DFT results

As measured, unstrained SiO2 (P41212) has a = 4.978, c = 6.948 Å (single crystal, single-crystal X-ray diffraction). As measured, unstrained SiO2 (cristobalite, P41212) has a density of 2.3 g/cm³ (listed as specific gravity). Calculations on alpha-cristobalite SiO2 (+2% equibiaxial strain in (110)) with DFT (LDA) yield a lattice constant a of 4.990 Å, a lattice constant c of 6.979 Å, a density of 2.296 g/cm³, a mean distance to the nearest neighbour of 1.609 Å, a shortest distance from O to its first shell of neighbours of 1.609 Å and a longest distance from O to its first shell of neighbours of 1.610 Å.
With DFT (LDA), we obtain for hexagonal ordered AlSe0.5S0.5 in P-6m2, No. 187 (+1.5% equibiaxial strain in (0001)) a calculated band gap of 1.06 eV.
With MACE-MPA-0 (machine-learned potential), we obtain for rhombohedral HfAl2CaO6 in R32, No. 155 (pressure: 3 GPa) a volume of 9.9 Å³/atom.
As measured, unstrained WO3 (P21/c) has a smallest direct gap of 3.5 eV (direct optical gap, photoelectrochemical). With HSE06@PBE, we obtain for monoclinic WO3 in P2_1/c, No. 14 (uniaxial strain ∥ [001]: +0.8%) (remark: doubtful: the cells may differ in a second way, such as a distortion that only some of them made, so their differences needn't come from the stated change) a calculated smallest direct gap of 2.736 eV.
With DFT-PBE, we obtain for HfTiGe2Si2 in F222 (+0.8% biaxial strain in the (010) plane) a density of states within about 0.2 eV of the Fermi level of 0.359 states/eV per atom, an energy relative to the unstrained cell of 2.132 meV/atom and a mean in-plane stress, positive in tension of 2.810 GPa.
Calculations on NaMoS3 in Pm-3m (at 3 GPa) with MACE-MPA-0 (machine-learned potential) yield a lowest optical phonon at the zone centre (negative if imaginary) of -149.9 cm⁻¹.
With DFT-PBEsol, we obtain for trigonal Cd5MgTe6 in P3m1, No. 156 a calculated smallest direct gap of 0.854 eV.
Calculations on tetragonal ordered Sn0.5Ge0.5S in P4/mmm, No. 123 with PET-MAD-S 1.6 (machine-learned potential) yield a bulk modulus of 56 GPa.
Calculations on tetragonal CuO in P4_2/mmc, No. 131 (+2% [110] uniaxial strain, lateral dimensions fixed) with DFT-PBE yield a lowest optical phonon at the zone centre (negative if imaginary) of 172.5 cm⁻¹.
With GFN1-xTB (tight binding), we obtain for hexagonal ordered In0.75Ga0.25N in P6_3mc, No. 186 (-1% equibiaxial strain in (10-10)) a volume of 15.9 Å³/atom.
Calculations on cubic AgCu3Br4 in P-43m, No. 215 (+2% equibiaxial strain in (001)) with DFT-PBE yield a volume of 25.7 Å³/atom.
With DFT (LDA), we obtain for BaSrTa2O6 in P4/mmm a density of states at the Fermi level of 0.233 states/eV per atom.
With GW (G0W0 from PBE), we obtain for Zn2SSe in P-4m2 a calculated band gap of 2.79 eV.
With DFT-PBEsol, we obtain for hexagonal Cu5Ni4Co in P-6m2, No. 187 (+3% equibiaxial strain in (0001)) (remark: doubtful) a net moment of 0.19 μB/atom.
In experiments on RuSrO3 (Pnma), the band gap is 0 eV (a metal, no gap). With TPSS, we obtain for monoclinic RuSrO3 in C2/m, No. 12 a calculated band gap of 0.00 eV.
With PET-OMat-S (machine-learned potential), we obtain for CrMnPSb in P3m1 an energy of formation of -0.13 eV/atom.